DFT results

1. Nb4V2B6C3 (C2/m): r²SCAN density ρ 6.66 g cm⁻³, cohesive energy Ec 6.98 eV per atom, Fermi-level density of states 0.363 per eV per atom
2. TaOCl2 (C2/m): r²SCAN+rVV10 shear modulus μ 35 GPa, elastic modulus (E) 84 GPa
3. SnWO4 (P213): r²SCAN bulk modulus 19 GPa; vs experiment: bulk modulus = 22.9 GPa (powder, synchrotron XRD in a diamond-anvil cell)
4. Nb12CdSb3 (Fm-3, no. 202), spin-orbit: if heavy: Eliashberg theory (on r²SCAN's linear response, with PBEsol's spin-orbit correction) r2SCAN superconducting transition temperature from isotropic Eliashberg theory including any spin-orbit correction 24.6 K, anisotropic Migdal–Eliashberg critical temperature Tc (r²SCAN, SOC-corrected where applicable) 24.8 K, electron-phonon coupling strength from r²SCAN with any correction for spin-orbit interaction 1.75, ω_log (r2SCAN, with any SOC correction) 15.8 meV, r2SCAN electronic specific heat coefficient γ, including any spin-orbit correction 175.49 mJ/(mol K²), intrinsic London penetration depth from r²SCAN, with any correction for spin-orbit coupling 132 nm
5. Re4RuAl3 (P4/mmm): PBEsol bulk modulus 257 GPa
6. (111)-oriented Rh3In3Ge4 surface (Im-3m, no. 229): r²SCAN WF 4.32 eV
7. Cd3BeSe4 (P-43m, no. 215): r²SCAN+rVV10 r2SCAN-BTE κl ∥ a at 300 K 5.17 W/m·K, component of the lattice thermal conductivity tensor along b at 300 K (DFT-r2SCAN, BTE) 5.17 W/m·K, lattice thermal conductivity along the c axis at 300 K (BTE, r2SCAN) 5.17 W/m·K, mean free path above which phonons carry half of the heat at 300 K (Boltzmann transport, r²SCAN) 68.9 nm, r2SCAN-BTE orientationally averaged lattice thermal conductivity at 300 K in the isotopically pure limit 5.31 W/m·K, proportion of heat-carrying phonon scattering due to four-phonon interactions in an r2SCAN BTE calculation at 300 K 20.4 %
8. La14Ti12O45 (P1, no. 1): r²SCANh optical permittivity ε_opt 5.20, lowest optical phonon frequency at Γ 17 cm^-1, highest zone-centre phonon wavenumber with the longitudinal-optical (LO) correction 813 cm^-1
9. Tl2Ca2Pb2Mg3Ge4S16 (I-42d): HSE06 calculated direct band gap 3.21 eV, density ρ 4.23 g cm⁻³, decomposition energy ΔEd (compound minus competing phases) 43 meV/atom
10. Rb2CdGeTe4 (I-42m, no. 121): HSE06 calculated E_gap 1.51 eV
11. (001)-oriented CuNi3O7 surface (P-1, no. 2): r²SCAN (remark: may be polar) surface energy per unit area 0.39 J/m2
12. Be9O6N2 (P63/mmc, no. 194): r²SCAN electronic contribution to the dielectric constant from r2SCAN 3.28
13. PbWO4-III (P21/c, no. 14): r²SCAN bulk modulus 48 GPa; vs experiment: PbWO4 (I41/a): bulk modulus = 64 GPa (single crystal, high-pressure single-crystal X-ray diffraction)
14. cubic BaF2 (Fm-3m): HSE06 calculated direct band gap 8.87 eV, calculated band gap including spin-orbit coupling 8.74 eV; vs experiment: smallest direct gap = 11.0 eV (fluorite, single crystal, Γ15-Γ1 interband transition, above exciton peak, reflection spectra), band gap = 10.59 eV
15. CsTa6S8 (P-6, no. 174): linear response in r²SCAN λep (r2SCAN) 0.51
16. (010)-oriented Rb6PdGe4Cl24 surface (Cm, no. 8): r²SCAN+rVV10 surface energy per unit area 0.20 J/m2
17. BaC (C2/m, no. 12): r²SCAN with the coupling to phonons electronic specific heat coefficient γ calculated with r2SCAN 3.84 mJ/(mol K²)
18. (101)-oriented HfSnO4 surface (P21212, no. 18): r²SCAN surface energy per unit area 1.61 J/m2
19. (101)-oriented SiO2 surface (P-421m, no. 113): r²SCAN ionization potential 8.34 eV; vs experiment: SiO2 (amorphous): ionisation energy = 9.4 eV
20. GaCl (Fm-3m): r²SCAN+D4 density ρ 3.19 g cm⁻³, decomposition energy ΔEd (compound minus competing phases) 219 meV/atom
21. Na3WSb3Te2O18 (P3, no. 143): HSE06 calculated E_gap 3.25 eV
22. InSbOS2 (Pnma, no. 62): r²SCAN+rVV10 density ρ 4.87 g cm⁻³, decomposition energy ΔEd (compound minus competing phases) 118 meV/atom, cohesive energy Ec 3.68 eV per atom
23. Bi2Ti2O7 (P41212), (113) surface: r²SCAN surface energy per unit area 0.84 J/m2
24. LiAgIn2Te4 (P2221, no. 17): r²SCAN calculated E_gap 1.18 eV
25. SrBiO2I (Cmcm, no. 63): r²SCAN calculated direct band gap 3.75 eV
26. BaSnGe (Pnma, no. 62): r²SCAN density ρ 5.38 g cm⁻³, decomposition energy ΔEd (compound minus competing phases) 41 meV/atom, cohesive energy Ec 3.67 eV per atom
27. Rb2LiCu5Se6 (P-4m2, no. 115): r²SCAN, from the optical spectrum plasma frequency ωp of the free electrons 2.47 eV
28. Au5Si3 (Imm2, no. 44): a learned potential energy of the lowest competing structure found in a search relative to this crystal (both relaxed with a machine-learning potential, not DFT) -125 meV/atom
29. SrLaGd2Cu2TaO10 (P-1, no. 2): r²SCAN+U, with HSE06's ε∞ static k value 84.7
30. β-brass (CuZn) (Pm-3m, no. 221): r²SCAN+rVV10, for its lowest face surface formation energy per unit area 1.62 J/m2, workfunction ϕ 4.86 eV
31. Mg4Pt3H4 (I4/mmm): r²SCAN formation energy per atom -0.58 eV per atom
32. Cu2ZnTiS4 (I-42m): HSEsol net magnetic moment μ 0.00 Bohr magnetons per atom